Compound; Symmetry; Case; Method; Remark; Result; lab value
Al2 As1 Ga1 P2; P3m1; under 1.5 GPa; r2SCAN; -; "lowest optical phonon at the zone centre (negative if imaginary) 72.76 cm⁻¹; mean lattice thermal conductivity at 300 K 49.43 W/(m K); lattice thermal conductivity across the c axis at 300 K 55.25 W/(m K); lattice thermal conductivity along the c axis at 300 K 37.79 W/(m K); mean lattice thermal conductivity at 300 K with a single isotope of each element 50.25 W/(m K)"; -
Au3 B1 Mg1; Amm2; using the MgRh3B cell parameters; PBEsol; -; "density of states within about 0.2 eV of the Fermi level 0.443 states/eV per atom; Drude plasma energy (mean over directions) 6.668 eV; resistivity times mean free path, ρλ (mean over directions) 8.910 10⁻¹⁶ Ω m²"; -
As1 La2 Te1; P4/mmm; using the La2AsSe cell parameters; HISS; -; calculated band gap 0.00 eV; -
MgRuGa; Pmmm; +1.6% biaxial strain in the (100) plane; r2SCAN+rVV10; -; "density of states within about 0.2 eV of the Fermi level 0.641 states/eV per atom; mean Fermi velocity 4.368 10⁵ m/s; energy relative to the unstrained cell 3.530 meV/atom; mean in-plane stress, positive in tension 1.807 GPa"; -
Ca1 Ge1 In4 Se8; R3m; -; r2SCAN; -; density of states within about 0.4 eV of the Fermi level 0.131 states/eV per atom; -
Br4 I2 Nb1 O2 Ta1; Cm; -; PBEsol; doubtful: it includes the strain energy of another functional's geometry; energy of formation -1.53 eV/atom; -
Au1 Ge1 Y1; P63mc; -; HSE06; without LO-TO splitting; top optical phonon 204 cm-1; -
Pb2 S4 Sn1 Zn1; Pm; -; r2SCAN; -; mean electron mass 0.52 m_e; -
Pd3Zn; I4/mmm; -; PBEsol; -; volume 14.2 Å³/atom; -
In1 Pd3; Pm-3m; -0.8% strain applied along the [110] axis; WC; -; calculated band gap 0.00 eV; -
Ge1 Pb1 Ti4; P-6m2; -; r2SCAN; -; calculated band gap 0.00 eV; -
silver orthothiophosphate (Ag3PS4); Pmn21; under biaxial strain of +1% in the (100) plane; PET-MAD-S 1.6 (machine-learned potential); -; volume 21.5 Å³/atom; unstrained Ag3PS4 (Pmn21): volume 21.32 Å³/atom (diffraction)
Ca1 Li1 Mg1; I4mm; -; LDA; -; "density of states within about 0.2 eV of the Fermi level 0.660 states/eV per atom; mean Fermi velocity 4.468 10⁵ m/s"; -
Nb1 Se12 Y6; R-3; -; MACE-MPA-0 (machine-learned potential); -; volume 27.1 Å³/atom; -
KGeO6I; P312; -; r2SCAN; -; static permittivity 6.9; -
Ag4 V3; P6/mmm; -; OFR2; -; volume 15.2 Å³/atom; -